transjordanite (dinickel phosphide) by DFT (r2SCAN) -> unit cell dimension a 5.816 Å, lattice constant c 3.365 Å [experiment: a = 5.864, c = 3.385 Å (hP9)]
Cs2W3O9(TeO3) (P6_3, hexagonal) by LAK -> bulk elastic modulus 59 GPa
YGa2 (P6/mmm, hexagonal) by vdW-DF3-opt2 -> average volume per atom 21 Å3/atom [experiment: volume 21.10 Å³/atom (diffraction)]
C15 GdFe2 by DFT (PBE) -> average volume per atom 16 Å3/atom
monoclinic samaria by DFT (PBEsol) -> formation energy per atom -3.5 eV atom⁻¹ [experiment: formation enthalpy -433.9 kcal/mol (monoclinic, 298.15 K)]
La3Te4 (I-43d) by vdW-DF2 -> formation energy per atom -1.6 eV atom⁻¹
iridium trisilicide (P6_3mc, hexagonal) by rVV10 -> average volume per atom 16 Å3/atom [experiment: volume 13.57 Å³/atom (diffraction)]
δ-yttrium dihydride (Fm-3m, cubic) by BEEF-vdW -> unit cell dimension a 5.216 Å [experiment: a = 5.205 Å (CaF2 type)]
Gd-211 (Gd211) by DFT (LDA) (remark: of the electrons alone, at long wavelengths) -> real part of the refractive index 3.03, birefringence magnitude 1.02
chalcopyrite AGSe (I-42d, tetragonal) by DFT (LDA) -> unit cell dimension a 5.836 Å, lattice constant c 11.023 Å [experiment: a = 5.985, c = 10.9 Å (chalcopyrite, 298 K)]
strontium selenate (P2_1/c, monoclinic), r2SCAN-optimized structure by HISS -> computed minimum vertical gap between the valence and conduction bands 7.10 eV
FeSb2O4 (P4_2/mbc, tetragonal) by RPBE (remark: the highest polar mode's) -> νTO(Γ) 640 1/cm
C15 ScIr2 by DFT (PBEsol) -> average volume per atom 16 Å3/atom [experiment: volume 16.53 Å³/atom (diffraction)]
C14 YOs2 (P63/mmc) by r2SCAN+rVV10 -> spin magnetic moment of Os 0.00 μ_B
tetragonal terbium phosphate by r2SCAN+D4 (remark: without LO-TO splitting) -> maximum zone-center phonon frequency (no LO-TO splitting) 1062 1/cm [experiment: highest zone-centre phonon 1048 cm⁻¹ (295 K, micro-Raman)]
cesium arsenide (P6_3cm, hexagonal) by DFT (r2SCAN) -> lattice constant c 11.252 Å [experiment: a = 10.783, c = 11.147 Å (293 K, diffraction)]
CuMnO2 (C2/m, monoclinic), structure from r2SCAN with a Hubbard U correction by r2SCANh -> computed VBM–CBM gap 1.5 eV
YCu2 (Imma, orthorhombic) by MS2 -> formation energy per atom -0.2 eV atom⁻¹
BeTe (F-43m) by optB88-vdW -> bulk elastic modulus 57 GPa [experiment: bulk modulus 66.8 GPa (zinc blende (B3), powder, 300 K)]
orthorhombic ruthenium sesquisilicide by RPBE -> average volume per atom 14 Å3/atom [experiment: volume 13.45 Å³/atom (diffraction)]
HfAu2 (I4/mmm) by AM05 -> net magnetic moment μ 0.0 Bohr magnetons per atom
half-Heusler HfPtSn by vdW-DF2 -> average volume per atom 23 Å3/atom [experiment: volume 20.94 Å³/atom (diffraction)]
thallium(I) oxide (R-3m, rhombohedral) by B3LYP (remark: it relaxed far from the starting structure) -> computed VBM–CBM gap 2.2 eV
perovskite cesium calcium chloride by DFT (LDA) -> average volume per atom 29 Å3/atom
zinc oxide by r2SCANh -> computed minimum vertical gap between the valence and conduction bands 2.15 eV [experiment: band gap 3.2 eV (bulk)]
cuprous chromite (R-3m, rhombohedral) by r2SCAN0 -> unit cell dimension a 2.966 Å, lattice constant c 16.996 Å [experiment: a = 2.975, c = 17.103 Å (polycrystal, XRD)]
KI (Fm-3m), on the r2SCAN+rVV10 structure by RPA -> bulk elastic modulus 13 GPa [experiment: bulk modulus 11.7 GPa]
pentatitanium trisilicide (P6_3/mcm, hexagonal) by rVV10 -> average volume per atom 16 Å3/atom [experiment: volume 15.57 Å³/atom (diffraction)]
α-titanium aluminum carbide 312 by PBE0 (remark: without LO-TO splitting) -> maximum zone-center phonon frequency (no LO-TO splitting) 696 1/cm [experiment: highest zone-centre phonon 658 cm⁻¹ (Raman scattering)]
cubic triniobium tin by LAK -> unit cell dimension a 5.384 Å [experiment: a = 5.293 Å (A15, 298 K, cubic, stoichiometric)]
pyrite iron(II) disulfide (Pa-3, cubic) by hybrid DFT (HSE06) -> static relative permittivity 10 [experiment: static permittivity 24.11]
rutile GeO2 (P42/mnm) by r2SCAN, Reuss's bound at 300 K -> bulk elastic modulus 231 GPa [experiment: bulk modulus 257.6 GPa (rutile structure, 298 K, adiabatic)]